Calculated properties

Experimentally, SbSeI (Pnma) has a volume of 31.15 Å³/atom (diffraction). SCAN+rVV10 predicts that SbSeI (P6<sub>3</sub>mc) has an atomic volume of 33.0 Å³/atom.
OFR2 gives MgFeO<sub>2</sub> (I4<sub>1</sub>/amd) a total magnetic moment per atom of 1.00 Bohr magnetons per atom.
HSE gives V<sub>2</sub>NbCN<sub>2</sub> (Imm2) a ΔH<sub>f</sub> of -0.85 eV atom⁻¹.
PET-OMat-S (machine-learned potential) predicts that HfIr2Ga (I4/mmm) (-2.4% biaxial strain in the (001) plane) (remark: without LO-TO splitting) has a highest-frequency Γ mode without LO–TO splitting of 206 cm-1.
PET-OMAD-S (machine-learned potential) gives Ga4AsSb3 (I-42m) an atomic volume of 26.9 Å³/atom.
HSE predicts that In<sub>2</sub>GaAlAs<sub>3</sub>P (Cm) (-1% isotropic strain within the (001) plane) (remark: without LO-TO splitting) has a highest-frequency Γ mode without LO–TO splitting of 363 cm-1.
GFN1-xTB (tight binding) gives Al<sub>2</sub>Ga<sub>2</sub>PAs<sub>3</sub> (Pmm2) an atomic volume of 22.5 Å³/atom.
HISS predicts that NiSi<sub>2</sub> (Fm-3m) (-0.75% isotropic strain within the (110) plane) has a lowest Γ-point phonon frequency excluding acoustic modes (imaginary reported as negative) of 323.4 cm-1.
PET-OMAD-S+D3(BJ) (machine-learned potential) predicts that WMo<sub>3</sub>S<sub>8</sub> (P-6m2) has an atomic volume of 16.3 Å³/atom.
SCAN predicts that CoSiN<sub>2</sub> (P6<sub>3</sub>/mmc) (same cell size and shape as CoCN<sub>2</sub>) has a DOS within ~0.2 eV of E<sub>F</sub> of 0.539 states/eV per atom.
GGA-PBEsol predicts that Fe<sub>3</sub>GaAl<sub>2</sub> (P4/mmm) (-3.6% isotropic strain within the (001) plane) has an atomic volume of 11.2 Å³/atom.
PET-OMat-S (machine-learned potential) gives GaAl2N3 (P-3m1) (at 12 GPa) an average κ<sub>L</sub> at room temperature of 23.60 W/(m K), an in-plane (⊥ c) lattice thermal conductivity at room temperature of 25.31 W/(m K), a c-axis κ<sub>lat</sub> at room temperature of 20.18 W/(m K) and a lattice thermal conductivity (κ<sub>xx</sub> + κ<sub>yy</sub> + κ<sub>zz</sub>)/3 at room temperature with one isotope per element of 23.87 W/(m K).
rVV10 predicts that PTeS<sub>2</sub> (P1) has a hole effective mass (harmonic mean over directions) of 0.996 m0.
DFT-LDA gives CaSF (C2/m) a polycrystalline shear modulus in the Voigt-Reuss-Hill approximation of 16.20 GPa, an E<sub>VRH</sub> of 45.24 GPa and a Poisson's ratio from the Hill-averaged bulk and shear moduli of 0.397.
MACE-MPA-0 (machine-learned potential) gives SnPb<sub>4</sub>Si<sub>3</sub> (Amm2) a polycrystalline shear modulus in the Voigt-Reuss-Hill approximation of 7.74 GPa, an E<sub>VRH</sub> of 21.67 GPa, a max. Γ phonon freq. (computed cell) of 353.7 cm-1, a Poisson's ratio from the Hill-averaged bulk and shear moduli of 0.400, an aggregate compressional wave velocity V<sub>P</sub> of 2.639 km s⁻¹ and a polycrystalline shear wave velocity of 1.077 km s⁻¹.
r2SCAN+D4 gives CdHgZn2TeSe3 (Cm) (remark: doubtful: it includes the strain energy of another functional's geometry) an energy of mixing ΔE<sub>mix</sub> (reference states: CdHgZn<sub>2</sub>Te<sub>4</sub> and CdHgZn<sub>2</sub>Se<sub>4</sub>, both in space group Cm) of 1.451 meV/atom.
GGA-PBEsol gives Lu<sub>2</sub>CN<sub>2</sub>O<sub>2</sub> (P6<sub>3</sub>/mmc) (remark: without LO-TO splitting) a highest-frequency Γ mode without LO–TO splitting of 2210 cm-1.
PBEsol+DMFT predicts that Sc<sub>4</sub>TiVNi<sub>6</sub> (C2/m) (same cell size and shape as Sc<sub>4</sub>TiVPd<sub>6</sub>) has a highest long-lived on-site d-electron moment in the paramagnetic (PM) phase of 0.710 Bohr magnetons, a max. d-shell μ<sub>inst</sub> of 2.071 Bohr magnetons and a m*/m<sub>band</sub> of 1.336.
r²SCAN predicts that Y<sub>4</sub>NS<sub>3</sub> (I4/mmm) has a theoretical density of 4.912 g/cm³, a mean NN distance of 2.564 angstrom, a cell length a of 5.411 angstrom, a lattice parameter c of 10.76 angstrom and an average of the 6 shortest interatomic distances from the N site of 2.587 angstrom.
r2SCANh predicts that triclinic GaAgGeSeS3 (P1) has a calculated E<sub>g</sub>^dir of 2.937 eV.
r2SCAN+rVV10 gives Rh<sub>2</sub>AlSi<sub>2</sub> (P-3m1) a DOS within ~0.2 eV of E<sub>F</sub> of 0.232 states/eV per atom.
GGA-PBEsol predicts that Hf<sub>2</sub>OSe (P6<sub>3</sub>/mmc) has an atomic volume of 14.9 Å³/atom.
DFT-LDA gives CdTiWO6 (P312) an atomic volume of 11.5 Å³/atom.
PET-MAD-S 1.6 (machine-learned potential) gives rock-salt ScN (Fm-3m) (+4.5% strain along the [111] axis, no transverse cell relaxation) an energy relative to the unstrained structure of 29.16 meV/atom and a uniaxial stress (tension positive) of 18.01 GPa.